Q: What does PBE+SOC give for tetragonal Cd1 Sb2 Si1 (space group #123) (on the lattice of ZnSiSb2) (remark: doubtful)?
A: The average electron speed at the Fermi level is 9.382 10⁵ m/s.

Task: estimate the PET-OMat-S (machine-learned potential) result for HfZn (space group Pm-3m).
Answer: formation energy per atom -0.20 eV atom⁻¹

Task: estimate the GGA-PBE result for FeTeS (space group P21/c) (+2% uniaxial strain along [010]) (remark: doubtful).
Answer: electronic density of states near the Fermi level (within about 0.4 eV) 0.570 states/eV per atom

Task: estimate the GGA-PBEsol result for trigonal Cd2 I1 P1 (space group #156) (+3% uniaxial strain along [11-20]) (remark: without LO-TO splitting).
Answer: ω_max(Γ) 301 1/cm

Measurements on MoSSe (Janus 1H monolayer, P3m1) find an optical gap of 1.75 eV (monolayer, 77 K, photoluminescence).
Q: What does DFT-LDA give for MoSSe (space group P63mc)?
A: The calculated band gap is 0.61 eV.

Q: What does MACE-MPA-0+D3(BJ) (machine-learned potential) give for cubic Co1 S1 Sb1 (space group #198) (-2.4% biaxial strain in the (001) plane) (remark: without LO-TO splitting)?
A: The ω_max(Γ) is 361 1/cm.

Task: estimate the r²SCAN result for Mg3ZnSe4 (space group P-43m).
Answer: calculated band gap 2.81 eV

Q: What does PET-OMat-S (machine-learned potential) give for tetragonal C7 Ge1 Si6 (space group #119)?
A: The average volume per atom is 10.7 Å^3/atom.